{"compound": "Ga2NAs", "space_group": "P3m1", "system": "(11-20) surface, 9.0 Å film", "method": "DFT (PBEsol)", "electron affinity [eV]": 4.46}
{"compound": "tetragonal YOCl", "space_group": "P4/nmm", "system": "(100) surface, 9.8 Å film", "method": "revPBE", "remark": "doubtful: it includes the strain energy of another functional's geometry", "surface energy [J/m2]": 0.57}
{"compound": "SrCaIr₃O₈", "space_group": "R3m", "system": "F_O (site 3 of 4), on 1 of 16 sublattice sites", "method": "r2SCAN meta-GGA", "remark": "doubtful: it includes the strain energy of another functional's geometry", "substitution energy [eV]": -0.83}
{"compound": "orthorhombic palladium disulfide", "system": "2D form, 1L", "method": "DFT-LDA", "ionization energy [eV]": 5.83}
{"compound": "alpha-Bi₂SeO₅", "system": "Ge_Bi (3-fold site), on 1 of 8 sublattice sites", "method": "HSE06@PBE", "remark": "doubtful", "calculated widest gap near the Fermi level [eV]": 1.610}
{"compound": "CdZnTe2", "space_group": "P3m1", "system": "B substituting for Zn, under +1.5% of biaxial strain in the (0001) plane, 1 in 9", "method": "DFT (PBEsol)", "remark": "doubtful", "net spin moment of the cell [μB]": 0.498, "largest spin moment on one atom [μB]": 0.069}
{"compound": "TiZrO₄", "space_group": "P2₁", "method": "GW (G0W0 from PBE)", "calculated band gap [eV]": 4.11, "experiment": "TiZrO4 (alloy, Pbcn): band gap 3.65 eV (diffuse reflectance at room temperature)"}
{"compound": "BiSb₃STe₅", "space_group": "Cm", "system": "2D form, 1L", "method": "PET-OMat-S (machine-learned potential)", "remark": "doubtful: it includes the strain energy of another functional's geometry", "formation energy [eV/atom]": -0.07}